Zn4SSe3 (R3m) | GGA-PBEsol | calculated lowest direct band-gap energy E_dir: 1.294 eV
In2Al2AsSb3 (Pmm2, No. 25) | r2SCAN+D3(BJ) | calculated lowest direct band-gap energy E_dir: 0.732 eV
In2AlP2Sb (I-4m2, No. 119), biaxially strained by -0.75% in the (001) plane | HSE06@PBE | calculated lowest direct band-gap energy E_dir: 0.894 eV
SnSiO4 (F-43m) | GGA-PBE | calculated lowest direct band-gap energy E_dir: 2.797 eV
ZnSiO3 (R32, No. 155), +3% axial strain in the [11-20] direction | HSE06@PBE | calculated lowest direct band-gap energy E_dir: 5.537 eV
Al6Se5S, freestanding sheet | PBE0@PBE | calculated lowest direct band-gap energy E_dir: 3.454 eV
Sr2ZrSnO6 (P4/m, No. 83) | HSE06@PBE | calculated lowest direct band-gap energy E_dir: 5.377 eV
BaTiS3 (Amm2) | HSE06 (remark: doubtful: the step to a band edge, which was taken from another method's bands, may not hold here) | calculated lowest direct band-gap energy E_dir: 1.091 eV [experiment: BaTiS3 (hexagonal, P63cm): band gap 0.3 eV (approximate value)]
BiSbTe3 (P21/m, No. 11) | HSE03 | calculated lowest direct band-gap energy E_dir: 0.365 eV
cinnabar-type HgSe | GW (G₀W₀@PBE) | calculated lowest direct band-gap energy E_dir: 1.120 eV [experiment: HgSe (F-43m): band gap 0.0 eV (zero-gap material)]
NaCuO (I4/mmm, No. 139) | optB86b-vdW | calculated lowest direct band-gap energy E_dir: 1.445 eV
GaAlN2 (P3m1, No. 156), +2% axial strain in the [11-20] direction | GW (G₀W₀@PBEsol) | calculated lowest direct band-gap energy E_dir: 4.172 eV
delafossite AgAlO2 (R-3m, No. 166) | GW (G₀W₀@PBE) | calculated lowest direct band-gap energy E_dir: 4.113 eV
InGaN2 (Pmc21, No. 26), +1.5% axial strain in the [010] direction | HSE06@PBE | calculated lowest direct band-gap energy E_dir: 1.514 eV [experiment: In0.5Ga0.5N (alloy, wurtzite, P63mc): band gap 1.75 eV (film, 295 K, optical absorption)]
In2Ga3AlAs6 (Cm, No. 8) | GGA-PBEsol (remark: doubtful: the gap is so narrow that the bands may be crossed or inverted) | calculated lowest direct band-gap energy E_dir: 0.130 eV
YInAlN3 (Imm2) | GGA-PBEsol | calculated lowest direct band-gap energy E_dir: 1.367 eV
Ga2AlPAs2 (Imm2, No. 44), +1% (001) biaxial strain, out-of-plane dimension fixed | HSE06@PBE | calculated lowest direct band-gap energy E_dir: 1.683 eV
NaAsF6 (Fm-3m), on the lattice of NaSbF6 | r2SCANh | calculated lowest direct band-gap energy E_dir: 6.882 eV
MgCdBr4, freestanding sheet | GGA-PBE | calculated lowest direct band-gap energy E_dir: 3.768 eV
rock-salt LiCl, biaxially strained by +3% in the (111) plane | GGA-PBE | calculated lowest direct band-gap energy E_dir: 6.125 eV [experiment: unstrained LiCl (Fm-3m): band gap 9.5 eV (approximate, exciton absorption not clearly separated, optical absorption)]
Rb2Cu2SeTe (P4mm) | GGA-PBEsol | calculated lowest direct band-gap energy E_dir: 0.352 eV
AgCuO (Cmme), +1% uniaxial strain along [001] | HSE06 (remark: doubtful: the step to a band edge, which was taken from another method's bands, may not hold here) | calculated lowest direct band-gap energy E_dir: 1.593 eV
YSc2N3 (P-3m1, No. 164), +1% axial strain in the [0001] direction | PBEsol0 | calculated lowest direct band-gap energy E_dir: 2.441 eV
CdIn2Se4 (I-42m, No. 121) | HSE06@PBE | calculated lowest direct band-gap energy E_dir: 1.485 eV [experiment: CdIn2Se4 (P-42m): smallest direct gap 1.72 eV (photocurrent spectral response in a photoelectrochemical cell)]
SrMgOS (R3m, No. 160), at 8 gigapascals | HSE06@PBE | calculated lowest direct band-gap energy E_dir: 3.534 eV
cubic perovskite PbTiO3, at 2.5 gigapascals | HSE06 | calculated lowest direct band-gap energy E_dir: 2.761 eV
Ga3AlP4 (Cm, No. 8) | HSE06@PBE | calculated lowest direct band-gap energy E_dir: 2.602 eV
ZrSnO4 (P-3m1, No. 164) | GW (G₀W₀@PBE) | calculated lowest direct band-gap energy E_dir: 3.699 eV
WMoSe3Te, freestanding sheet, uniaxially strained in-plane by -0.75%, normal to a shortest lattice vector | RPBE | calculated lowest direct band-gap energy E_dir: 1.314 eV
LiAgF2 (R-3m, No. 166), -3% axial strain in the [1-100] direction | RPBE | calculated lowest direct band-gap energy E_dir: 2.991 eV
Li4YTaO6 (C2), +2.4% uniaxial strain along [100], other dimensions held | PBE0@PBE | calculated lowest direct band-gap energy E_dir: 6.589 eV
NaLiSe (F-43m, No. 216), biaxially strained by -2.25% in the (001) plane | GW (G₀W₀@PBE) | calculated lowest direct band-gap energy E_dir: 4.170 eV